Q: What does LDA give for rhombohedral Ir$_{3}$RhSr$_{2}$ (space group R$\bar{3}$m)?
A: The computed energy band gap is 0.00 eV.

Task: estimate the r2SCAN+SOC result for trigonal AgF$_{6}$LiPb (space group P312).
Answer: average volume per atom 14.1 Å3/atom

Task: estimate the r2SCAN result for monoclinic LiO (space group C2/m) (-3.6% uniaxial deformation along [010], cell otherwise fixed).
Answer: strain-induced change in total energy 6.261 meV atom⁻¹ and stress along the uniaxial loading direction (positive for tension) -5.169 GPa

Task: estimate the BLYP result for orthorhombic Al$_{2}$Ta (space group Cmmm) (remark: without LO-TO splitting).
Answer: maximum zone-center phonon frequency (no LO-TO splitting) 332 cm^-1

Task: estimate the r2SCAN+SOC result for Li2Zn3 (space group P-3m1).
Answer: density of states within about 0.2 eV of the Fermi energy 0.366 states/eV per atom

Q: What does PBEsol give for TiIr4Pt (space group F-43m) (remark: without LO-TO splitting)?
A: The maximum zone-center phonon frequency (no LO-TO splitting) is 309 cm^-1.

Task: estimate the HSE06 result for Sr3VPO8 (space group R3m) (at 5 GPa) (remark: without LO-TO splitting).
Answer: maximum zone-center phonon frequency (no LO-TO splitting) 1072 cm^-1

Q: What does PBEsol give for tetragonal AgAl$_{3}$As$_{2}$Se$_{2}$ (space group P$\bar{4}$m2)?
A: The lowest optical phonon frequency at Γ (imaginary shown as negative) is 35.76 cm^-1.

Task: estimate the TPSSh result for monoclinic ordered Zn$_{0.5}$Hg$_{0.5}$Se (space group Cm) (+2% strain applied along the [001] axis).
Answer: computed energy band gap 0.65 eV

Task: estimate the PBEsol result for beta-BaHfO$_{8}$P$_{2}$ (remark: without LO-TO splitting).
Answer: maximum zone-center phonon frequency (no LO-TO splitting) 1187 cm^-1

Q: What does PET-OMAD-S+D3(BJ) (machine-learned potential) give for trigonal ordered Sn$_{0.8}$Ge$_{0.2}$S$_{0.8}$Se$_{1.2}$ (space group P3m1) (remark: doubtful: it relaxed to a cell whose proportions differ from the given one's by over 8%)?
A: The E$_{form}$ is -0.40 eV atom⁻¹.

Q: What does LDA give for BaSnO3 (space group Imma)?
A: The average volume per atom is 13.9 Å3/atom.
As measured, BaSnO3 (Pm-3m) has a volume of 13.87 Å³/atom (diffraction).

Q: What does HSE06 give for triclinic ordered Na$_{2}$SnSe$_{1.5}$S$_{0.5}$Te (space group P1) (remark: doubtful)?
A: The hole eff. mass (directional harmonic avg.) is 0.689 m_e.

Task: estimate the MACE-MPA-0 (machine-learned potential) result for cubic AlInLaY (space group F$\bar{4}$3m) (in the unit cell of LaYInZn).
Answer: lowest optical phonon frequency at Γ (imaginary shown as negative) 113.8 cm^-1

Task: estimate the r2SCAN result for cubic H$_{3}$IRb$_{4}$ (space group Pm$\bar{3}$m) (remark: doubtful: the cell and its end members may not have kept one structure).
Answer: formation energy referenced to the Fm$\bar{3}$m phases of RbI and RbH 124.2 meV atom⁻¹

Task: estimate the r2SCAN result for Ba4RhAsBr2 (space group P2/m).
Answer: m$_{e}$* 0.52 m_e